matlockite-type GdOCl: calculated and measured properties

### Lattice constant a
| source | value | notes |
|---|---|---|
| PBEsol | 3.903 Å | calculated |
| expt. | 3.95 Å | PbFCl type |
| expt. | 3.937 Å | powder X-ray diffraction |
| expt. | 3.95 Å | 295 K, powder X-ray diffraction |

### Formation energy
| source | value | notes |
|---|---|---|
| GAM | -2.759 eV/atom | calculated |
| SevenNet-0 (machine-learned potential) | -2.454 eV/atom | calculated |
| HSE06 | -2.475 eV/atom | calculated |
| SevenNet-l3i5 (machine-learned potential) | -3.068 eV/atom | calculated |
| r2SCAN+rVV10 | -3.466 eV/atom | calculated |
| PBE | -3.06 eV/atom | calculated |
| r²SCAN | -3.379 eV/atom | calculated |
| PBEsol | -3.179 eV/atom | calculated |
| expt. | -981.5 kJ/mol, or -3.391 eV/atom | formation enthalpy, solution calorimetry in 1.000 N HCl |

### Lattice constant c
| source | value | notes |
|---|---|---|
| PBEsol | 6.642 Å | calculated |
| expt. | 6.668 Å | 295 K, powder X-ray diffraction |
| expt. | 6.671 Å | - |